cubic BaSnO₃ (#221), -1% uniaxial strain along [001]; r²SCAN; mean atomic volume: 14.1 Å³/atom [experiment: unstrained BaSnO3 (Pm-3m): volume = 13.87 Å³/atom (diffraction)]
YBi₃Cr₄O₁₄ (#166); PBE+U; mean atomic volume: 12.1 Å³/atom